Computed values

Li5Y3 [Amm2, No. 38]; DFT-r2SCAN (remark: doubtful: the cell and its end members may not have kept one structure); ΔE_mix vs. P63/mmc Li and P63/mmc Y 177.8 meV atom⁻¹
Rb2PdO2 [Cmc21, No. 36]; DFT-r2SCAN; harmonic average of the effective mass of holes over crystal directions 2.241 mₑ
anatase titanium dioxide, Y substitutional on Ti (Y_Ti), 1 in 18; DFT-r2SCAN; net μ_spin per cell 1 μ_B; maximum spin magnetic moment on a single atom 0.192 μ_B
Heusler ScPd2Sn [Fm-3m, No. 225], (110) facet, 9.2 Å film; PET-OMat-S (machine-learned potential); specific surface energy 1.0 J/m²
Co2Pt2Ni3 [R3m, No. 160]; EAM (force field) (remark: without LO-TO splitting); highest phonon wavenumber at q = 0 (without LO–TO splitting) 295 cm⁻¹
NbVO4 [Pmc21]; DFT (LDA); density of states within about 0.4 eV of the Fermi energy 0.555 states/eV per atom; spin polarization near the Fermi level 84.67 %; maximum spin magnetic moment on a single atom 1.685 μ_B
CoPt3Ni2 [C2/m, No. 12], (100) facet, 12.9 Å film; MS1; magnetic moment per atom 0.8 μ_B/atom
La (lanthanum), (0001) slab, about 15 Å thick, with Ca for the outermost La; DFT-r2SCAN; work function 3.2 eV
Cr3Pd2 [I4/mmm, No. 139], (110) facet, 7.8 Å film; DFT (LDA) (remark: doubtful: it includes the strain energy of another functional's geometry); specific surface energy 2.5 J/m²
Zr2TiO6 [P42/mnm, No. 136], (100) facet, 7.1 Å film; DFT-HSE06; calculated bandgap 4.5 eV
RuO3 [P6322], Cl substituting for O, 1 in 18; DFT-PBEsol; substitutional energy 0.9 eV
CoNiSi [Pnma]; DFT-PBEsol; bulk elastic modulus 237 GPa
HfPd4Zn5 [P4/mmm, No. 123], (101) facet, 9.1 Å film; WC; work function 4.1 eV
Nb3Mo3Al2C4 [P3m1, No. 156], neutral vacant Al site (Va_Al) (next to 6 Al and 6 Mo), 48-atom cell; DFT-r2SCAN; average outward displacement of the defect's nearest neighbors 0.002 Å; greatest distance moved by any host atom 0.154 Å
Ca6GaAl [I4/mmm, No. 139], (100) facet, 13.1 Å film; DFT (LDA) (remark: doubtful: it includes the strain energy of another functional's geometry); specific surface energy 0.7 J/m²
MgIrZn [Imma, No. 74], Au substitutional on Ir (Au_Ir), 12.5% Au; DFT-r2SCAN; lattice constant a 4.931 Å; b lattice parameter 5.530 Å; cell length c 6.964 Å; ⟨dNN⟩ (dopant site, 12-fold coordination) 2.836 Å; relative change in volume per atom 1.200 %
La8Bi4SbTe3 [R-3m, No. 166], neutral vacant Te site (Va_Te), 32-atom cell, from the pure elements; DFT-HSE06 (remark: doubtful: it includes the strain energy of another functional's geometry); formation energy E_f 4.5 eV
Chevrel-phase Mo3Se4, W substitutional on Mo (W_Mo), 1 in 12; DFT-r2SCAN; lattice constant a 9.779 Å; cell length c 11.35 Å; ⟨dNN⟩ (dopant site, 9-fold coordination) 2.640 Å; relative change in volume per atom -0.097 %
zero-dimensional perovskite Cs4PbBr6 [R-3c]; DFT-r2SCAN; lattice constant a 13.83 Å; cell length c 17.43 Å [measured: a = 13.73, c = 17.32 Å (trigonal, hexagonal setting, powder X-ray diffraction)]
GaGe2Bi [I-42d], As substituting for Ge, 1 in 16; DFT-HSE06; substitutional energy 0.0 eV
Mn2ReCdGe2 [Cccm, No. 66]; DFT-PBEsol; bulk elastic modulus 130 GPa
Ti2InGa [P4/mmm, No. 123], (110) facet, 6.1 Å film; DFT-HSE06 (remark: doubtful: it includes the strain energy of another functional's geometry); specific surface energy 1.6 J/m²
YGaN2 [P3m1, No. 156], (11-20) facet, 7.0 Å film; TM; conduction band minimum below the vacuum level 2.3 eV
MgAgAs-type LuPtSb, Co substitutional on Pt (Co_Pt), 1 in 8; DFT-r2SCAN; lattice constant a 6.461 Å; ⟨dNN⟩ (dopant site, 8-fold coordination) 2.715 Å; relative change in volume per atom -1.441 %